Simulation summary

wurtzite GaAs (P63mc), (10-10) surface, 13.8 Å film by DFT (PBE) -> IP 4.84 eV [measured: GaAs (F-43m): ionisation energy = 5.47 eV (vacuum-cleaved surface)]
KLiZnS2 (I-4m2), (100) surface, 5.9 Å film by MS2 -> calculated E$_{gap}$ 1.63 eV
AsBaCa$_{2}$P (P4mm), Te substitutional on P, 1 in 6 by PET-OMat-S+D3(BJ) (machine-learned potential) -> ΔE$_{sub}$ -0.07 eV
scandium monotelluride (P6$_{3}$/mmc) by r2SCAN meta-GGA -> unit-cell parameter a 4.136 Å, unit-cell edge length c 13.77 Å [measured: a = 4.097, c = 13.602 Å (293 K, diffraction)]